| crystal | space group | theory | remark | result | measured |
|---|---|---|---|---|---|
| LiZn2CoMn2O8 | P2_12_12_1 | r²SCAN+U | - | maximum on-site magnetic moment 2.61 Bohr magnetons; net magnetization 0.00 T; magnetic energy difference ΔE = E_other − E_FM (lowest-energy other order) -1 meV per magnetic atom | - |
| RhMo3O12 | P1 | r²SCAN+U | - | maximum on-site magnetic moment 0.84 Bohr magnetons; net magnetization 0.00 T; magnetic energy difference ΔE = E_other − E_FM (lowest-energy other order) -2 meV per magnetic atom | - |
| BiNi2AlO6 | P2_1/c | r²SCAN+U+rVV10 | - | maximum on-site magnetic moment 1.50 Bohr magnetons; net magnetization 0.23 T; magnitude of the spin polarization at the Fermi level 99 %; magnetic energy difference ΔE = E_other − E_FM (lowest-energy other order) 9 meV per magnetic atom | - |
| Ti5Mn4SnH4 | Cmmm | r2SCAN | - | maximum on-site magnetic moment 3.40 Bohr magnetons; net magnetization 0.55 T; magnitude of the spin polarization at the Fermi level 9 % | - |
| LuCuO3 | Pnma | r²SCAN+U | - | maximum on-site magnetic moment 0.86 Bohr magnetons; net magnetization 0.00 T; magnetic energy difference ΔE = E_other − E_FM (lowest-energy other order) -262.2 meV per magnetic atom | - |
| Cr3Mn2 | I4/mmm | r²SCAN+rVV10 | the magnetic order is undecided | maximum on-site magnetic moment 3.19 Bohr magnetons; net magnetization 0.65 T; magnitude of the spin polarization at the Fermi level 16 % | - |
| Y8Ge | P-62m | r2SCAN | - | maximum on-site magnetic moment 0.09 Bohr magnetons; net magnetization 0.00 T; magnitude of the spin polarization at the Fermi level 0.00 %; magnetic energy difference ΔE = E_other − E_FM (lowest-energy other order) -6.5 meV per magnetic atom | - |
| CuNi2O4 | C2/c | r²SCAN+U | - | maximum on-site magnetic moment 1.65 Bohr magnetons; net magnetization 0.00 T; magnetic energy difference ΔE = E_other − E_FM (lowest-energy other order) -98 meV per magnetic atom | - |
| Ba4CoO4S | P3m1 | r2SCAN | - | maximum on-site magnetic moment 2.17 Bohr magnetons; net magnetization 0.00 T; magnetic energy difference ΔE = E_other − E_FM (lowest-energy other order) -7 meV per magnetic atom | - |
| FeGa | P4/mmm | r2SCAN | - | maximum on-site magnetic moment 2.61 Bohr magnetons; net magnetization 0.00 T; magnitude of the spin polarization at the Fermi level 0.00 %; magnetic energy difference ΔE = E_other − E_FM (lowest-energy other order) -134 meV per magnetic atom | - |
| Y2TaS5 | P-1 | r²SCAN+rVV10 | - | maximum on-site magnetic moment 0.34 Bohr magnetons; net magnetization 0.00 T; magnetic energy difference ΔE = E_other − E_FM (lowest-energy other order) -26 meV per magnetic atom | - |
| Mn3SiBi2 | Amm2 | r²SCAN+rVV10 | - | maximum on-site magnetic moment 3.62 Bohr magnetons; net magnetization 0.13 T; magnitude of the spin polarization at the Fermi level 32 %; magnetic energy difference ΔE = E_other − E_FM (lowest-energy other order) -138 meV per magnetic atom | - |
| Heusler Rh2MnGe | Fm-3m | r2SCAN | - | maximum on-site magnetic moment 3.87 Bohr magnetons; net magnetization 1.06 T; magnitude of the spin polarization at the Fermi level 83 %; magnetic energy difference ΔE = E_other − E_FM (lowest-energy other order) 145 meV per magnetic atom | saturation moment per atom 1.16 μB (L2_1 Heusler) |
| Mn3(SCN)2S2 | C2/m | r²SCAN+rVV10 | the magnetic order is undecided | maximum on-site magnetic moment 3.96 Bohr magnetons; net magnetization 0.00 T; magnitude of the spin polarization at the Fermi level 0.00 %; magnetic energy difference ΔE = E_other − E_FM (lowest-energy other order) -58.7 meV per magnetic atom | - |
| ordered NiSe0.25S0.75 | P-6m2 | r2SCAN | - | maximum on-site magnetic moment 1.23 Bohr magnetons; net magnetization 0.00 T | - |
| CuMn4GaSe8 | F-43m | r2SCAN | - | maximum on-site magnetic moment 3.98 Bohr magnetons; net magnetization 0.62 T; magnitude of the spin polarization at the Fermi level 96 %; magnetic energy difference ΔE = E_other − E_FM (lowest-energy other order) 62 meV per magnetic atom | - |
| LiCoF4 | P2_1/c | r2SCAN | - | maximum on-site magnetic moment 3.02 Bohr magnetons; net magnetization 0.00 T; magnetic energy difference ΔE = E_other − E_FM (lowest-energy other order) -70 meV per magnetic atom | ordered moment 3.62 μB (for Co, at 2 K, by neutron diffraction, on a powder) |
| MgSc2TaS6 | P-31m | r²SCAN+rVV10 | the magnetic order is undecided | maximum on-site magnetic moment 0.44 Bohr magnetons; net magnetization 0.05 T; magnitude of the spin polarization at the Fermi level 82 %; magnetic energy difference ΔE = E_other − E_FM (lowest-energy other order) 2 meV per magnetic atom | - |
| TiNb5Mn9Sn5 | I-4 | r2SCAN | - | maximum on-site magnetic moment 3.51 Bohr magnetons; net magnetization 0.89 T; magnitude of the spin polarization at the Fermi level 19 %; magnetic energy difference ΔE = E_other − E_FM (lowest-energy other order) 74 meV per magnetic atom | - |
| Fe2TiO5 (ferric titanate) | Cc | HSE06 | - | maximum on-site magnetic moment 3.92 Bohr magnetons; net magnetization 0.00 T; magnetic energy difference ΔE = E_other − E_FM (lowest-energy other order) -191 meV per magnetic atom | - |
| Mo4O11 | Pc | r²SCAN+U | the magnetic order is undecided | maximum on-site magnetic moment 0.93 Bohr magnetons; net magnetization 0.10 T; magnetic energy difference ΔE = E_other − E_FM (lowest-energy other order) 0.0 meV per magnetic atom | - |
| RuIrO3 | Pm | r2SCAN | - | maximum on-site magnetic moment 0.46 Bohr magnetons; net magnetization 0.01 T; magnitude of the spin polarization at the Fermi level 0.00 % | - |
| BaCuFeF6 | P2_1/c | r²SCAN+U | the magnetic order is undecided | maximum on-site magnetic moment 3.40 Bohr magnetons; net magnetization 0.00 T; magnetic energy difference ΔE = E_other − E_FM (lowest-energy other order) -20 meV per magnetic atom | - |
| BaV2Sb2 | Pmm2 | r2SCAN | - | maximum on-site magnetic moment 1.91 Bohr magnetons; net magnetization 0.00 T; magnitude of the spin polarization at the Fermi level 0.00 % | - |